{"formula": "HfZr₂TaO₈", "sg": "P4̄m2, No. 115", "case": "ε_biax = -3% in the (100) plane", "xc": "DFT-LDA", "remark": "doubtful", "DOS near EF (about ±0.4 eV) [states/eV per atom]": 0.288}
{"formula": "CrTaO4", "sg": "I41md", "case": "no spin", "xc": "PBE+U", "remark": "doubtful: it includes the strain energy of another functional's geometry", "energy referenced to the state obtained from a ferromagnetic (FM) initial guess [meV per Cr atom]": 3796}
{"formula": "Pt6GeSi2", "sg": "P-6", "case": "+1% uniaxial strain along [0001]", "xc": "DFT (r2SCAN)", "mean transverse normal strain [%]": -0.369}
{"formula": "S", "sg": "P3121", "xc": "PBE+D3(BJ)", "remark": "without LO-TO splitting", "top zone-centre optical mode [1/cm]": 460, "experimental value": "S (Fddd): highest zone-centre phonon = 476.8 cm⁻¹ (vibrational spectroscopy below 20 K)"}